{"compound": "K6OSI2", "space_group": "Fm-3m", "method": "MACE-MPA-0 (machine-learned potential)", "volume [Å³/atom]": 36}
{"compound": "tetragonal Al4PAs2Sb", "space_group": "I-42m", "system": "uniaxial strain ε = +3% along [100]", "method": "HSE06", "volume [Å³/atom]": 24}
{"compound": "HgSnSe", "space_group": "Cmme", "system": "+2% biaxial strain in the (001) plane", "method": "rVV10", "volume [Å³/atom]": 30}
{"compound": "hexagonal GeSi3", "space_group": "P-6m2", "system": "ε_biax = -1% in the (0001) plane", "method": "PBEsol", "volume [Å³/atom]": 20}
{"compound": "tetragonal MgSc2Cu", "space_group": "P4/mmm", "method": "r²SCAN", "volume [Å³/atom]": 20}
{"compound": "tetragonal ScIr3Al2", "space_group": "P4/mmm", "method": "PBEsol", "volume [Å³/atom]": 14}
{"compound": "Ru4Al3Sn", "space_group": "Pmmm", "method": "LAK", "volume [Å³/atom]": 15}
{"compound": "trigonal GaAl2N3", "space_group": "P3m1", "system": "uniaxial strain ε = -1% along [0001]", "method": "PBEsol", "volume [Å³/atom]": 11}
{"compound": "hexagonal CaScGa", "space_group": "P63/mmc", "method": "PET-OMat-S (machine-learned potential)", "volume [Å³/atom]": 24}
{"compound": "tetragonal Sc2TiAlC", "space_group": "P4/mmm", "method": "LDA", "volume [Å³/atom]": 16}
{"compound": "rhombohedral IrPt", "space_group": "R-3m", "method": "r²SCAN", "volume [Å³/atom]": 15}
{"compound": "triclinic AsTeS2", "space_group": "P1", "method": "HSE06+D3(BJ)", "volume [Å³/atom]": 26}
{"compound": "trigonal SrAg2S2", "space_group": "P-3m1", "method": "HSE06", "volume [Å³/atom]": 22}
{"compound": "tetragonal Ti3Pd5", "space_group": "P4/mmm", "system": "ε_biax = +1.6% in the (110) plane", "method": "PBEsol", "volume [Å³/atom]": 15}
{"compound": "wurtzite cadmium oxide", "space_group": "P63mc", "system": "ε_biax = +1.5% in the (10-10) plane", "experimental value": "unstrained CdO (Fm-3m): volume 12.95 Å³/atom (diffraction)", "method": "r²SCAN", "volume [Å³/atom]": 16}
{"compound": "CsReCl6", "space_group": "R-3", "method": "PBEsol", "volume [Å³/atom]": 28}